AgBiCl4 [C2/m] was studied in optB88-vdW (remark: without LO-TO splitting), where its maximum zone-center phonon frequency (no LO-TO splitting) equals 241 cm⁻¹.

Experiment gives Nb3Sn (Pm-3n) at ambient pressure a = 5.29 Å (X-ray diffraction) and a density of 8.92 g/cm³. Within DFT-PBEsol, cubic niobium-tin (under 6 GPa pressure) is found to have an a-axis lattice constant of 5.203 angstrom, a crystallographic density D_x of 9.372 g/cm^3, an average nearest-neighbor distance of 2.678 angstrom, a minimum distance from Sn to its nearest neighbors of 2.908 angstrom, a maximum distance from Sn to its first-shell neighbors of 2.908 angstrom and a ΔV/V_0 of -3.159 %.

In2AlP2As [P3m1] was studied in DFT-PBEsol (remark: without LO-TO splitting), where its maximum zone-center phonon frequency (no LO-TO splitting) equals 370 cm⁻¹.

ordered LiAl0.5In0.5Te2 [I-4] was studied in DFT-r2SCAN, where its calculated energy gap equals 2.15 eV.

ordered GeS0.25Se0.25Te0.5 [C2/m] was studied in DFT (LDA) (remark: doubtful: it includes the strain energy of another functional's geometry), where its enthalpy of formation equals -0.15 eV per atom.

Within DFT-PBEsol, ordered Sc0.75Al0.25N [C2/m] is found to have an a-axis lattice constant of 10.24 angstrom, a b-axis length of 3.093 angstrom, a c lattice constant of 5.374 angstrom, a crystallographic density D_x of 4.312 g/cm^3, an average nearest-neighbor distance of 2.157 angstrom and a lattice parameter β (conventional cell) of 99.55 degrees.

Within DFT-PBE, wurtzite MgO [P63mc] (+1% biaxial strain in the (10-10) plane) is found to have an E_strained − E_unstrained of 1.165 meV/atom and an avg. in-plane stress (+ = tension) of 1.623 GPa.

Experiment gives HfO2 (monoclinic, P21/c) a smallest direct gap of 5.61 eV (powder, 300 K, diffuse reflectance). rutile HfO2 [P42/mnm] was studied in revPBE, where its calculated minimum direct energy gap equals 4.123 eV.

Within DFT-r2SCAN, C2SiZr [P3m1] is found to have a C33 of 344.1 GPa, a C44 of 4.72 GPa and a ν_H of 0.398.

Within PET-OMat-S (machine-learned potential), CoInNi [P6_3/mmc] is found to have a C44 of 15.29 GPa.

Within DFT-PBE, cubic zinc telluride (+1% equibiaxial strain in (111)) is found to have an E_strained − E_unstrained of 1.526 meV/atom and an avg. in-plane stress (+ = tension) of 0.898 GPa.

full-Heusler Fe2MnSi was studied in DFT-PBEsol, where its mean density of states in a window of roughly ±0.2 eV centred on E_F equals 1.003 states/eV per atom, its avg. Fermi velocity v_F equals 1.307 10⁵ m/s, its spin polarization P close to the Fermi level equals 98.06 % and its highest spin magnetic moment among all atomic sites equals 2.430 Bohr magnetons.

Within PET-OMat-S (machine-learned potential), ordered Hf0.25Zr0.75N [P-6m2] (-0.75% equibiaxial strain in (0001)) is found to have an E_strained − E_unstrained of 2.276 meV/atom and an avg. in-plane stress (+ = tension) of -4.080 GPa.

WV2ReS8 [P-6m2] was studied in PBE+rVV10L, where its net spin moment equals 0.12 μB per atom.

Within MACE-MPA-0 (machine-learned potential), ordered Mg0.5Cd0.5PbO2 [Pm] is found to have an average volume per atom of 19.8 A^3/atom.

FeO8Sr4W [Cmmm] was studied in DFT-r2SCAN, where its net spin moment equals 0.00 μB per atom.

Within PET-OMAD-S (machine-learned potential), InLiO [C2/m] (under 4 GPa pressure) is found to have an average volume per atom of 15.1 A^3/atom.

When BN (cubic, F-43m) is measured, the shear modulus is 409 GPa (isotropic average). When BN (α, P63/mmc) is measured, the Young's modulus is 33.73 GPa (ceramic, 298 K, hot-pressed, perpendicular to pressing direction). w-boron nitride was studied in PET-OMat-S (machine-learned potential), where its Hill-averaged shear modulus G_H equals 376.2 GPa, its polycrystalline Young's modulus (Hill) equals 837.1 GPa, its C11 equals 910.2 GPa, its C12 equals 143.6 GPa, its C13 equals 28.08 GPa and its C33 equals 1021 GPa.

Within SevenNet-0 (machine-learned potential), CaTe3 [P4/mmm] is found to have an enthalpy of formation of -0.81 eV per atom.

A 2D sheet of gallium selenide (GaSe) was studied in PBEsol+D3, where its calculated energy gap equals 2.17 eV.

When Ti2AlC0.5N0.5 (alloy, 211 MAX phase, P63/mmc) at ambient pressure is measured, the density is 4.2 g/cm³. Within DFT-PBEsol, Al2CNTi4 [P-3m1] (under 2.5 GPa pressure) is found to have an a-axis lattice constant of 2.992 angstrom, a c lattice constant of 13.50 angstrom, a crystallographic density D_x of 4.307 g/cm^3, an average nearest-neighbor distance of 2.256 angstrom, a minimum distance from Al to its nearest neighbors of 2.811 angstrom and a maximum distance from Al to its first-shell neighbors of 2.992 angstrom.

Within DFT-PBE, Li2BC2 [I4/mmm] is found to have an enthalpy of formation of 0.68 eV per atom.

GeN4Si2 [R3m] was studied in DFT-PBEsol, where its lowest zone-center optical phonon frequency (negative if imaginary) equals 217.2 cm⁻¹, its one-third of the trace of the high-frequency dielectric tensor equals 5.755, its zero-frequency electronic refractive index (directional average) equals 2.399 and its signed birefringence (n_ε − n_ω) equals 0.035.

Within DFT-PBE, Co8Fe2MnNi [Cmm2] (-1.2% equibiaxial strain in (001)) is found to have a mean density of states in a window of roughly ±0.4 eV centred on E_F of 1.191 states/eV per atom, a spin polarization P close to the Fermi level of -41.47 %, a highest spin magnetic moment among all atomic sites of 2.822 Bohr magnetons, an E_strained − E_unstrained of 2.254 meV/atom and an avg. in-plane stress (+ = tension) of -2.704 GPa.

willemite-II silicon nitride [I-43d] (+1.2% equibiaxial strain in (111)) was studied in DFT-PBEsol, where its avg. in-plane stress (+ = tension) equals 7.057 GPa.

Cu2H2OS [Pm] ([010] axis strained uniaxially by -2.4%) was studied in DFT-HSE06, where its calculated minimum direct energy gap equals 1.396 eV.

Within MACE-MPA-0 (machine-learned potential), Nb4CN3 [Cmmm] is found to have a lowest zone-center optical phonon frequency (negative if imaginary) of -60.09 cm⁻¹.

Within DFT-PBE, InO3Sc [R3c] is found to have an average volume per atom of 12.6 A^3/atom.

Within SevenNet-0 (machine-learned potential), O6RuSr2Zr [I4/m] is found to have a lowest zone-center optical phonon frequency (negative if imaginary) of -65.01 cm⁻¹.

Within HSE06@PBE, AlGa2P3 [I-4m2] is found to have a calculated energy gap of 2.32 eV.

body-centered cubic silver was studied in PBE+D3 (remark: doubtful), where its structural energy difference ΔE relative to the fcc phase equals 37.68 meV/atom.

AlGa3In2P6 [Cm] (under 9 GPa pressure) was studied in DFT-r2SCAN, where its a-axis lattice constant equals 18.99 angstrom, its b-axis length equals 3.514 angstrom, its c lattice constant equals 6.805 angstrom, its crystallographic density D_x equals 4.890 g/cm^3, its average nearest-neighbor distance equals 2.351 angstrom and its minimum distance from Al to its nearest neighbors equals 2.335 angstrom.